At the LDA level, BaHgO2 (space group R-3m, rhombohedral) ((0001) in-plane biaxial strain of -0.5%) shows a volume per atom of 22 Å^3/atom. Measurements on unstrained BaHgO2 (P6322) find a volume of 20.59 Å³/atom (diffraction).
According to PBE, AgPb3 (space group Pm-3m, cubic) has a volume per atom of 28 Å^3/atom.
According to PBE, hcp Ti has a volume per atom of 17 Å^3/atom. As measured, it has a volume of 17.64 Å³/atom (diffraction).
At the PBE level, NbZr2CN2 (space group P3m1) shows a volume per atom of 12 Å^3/atom.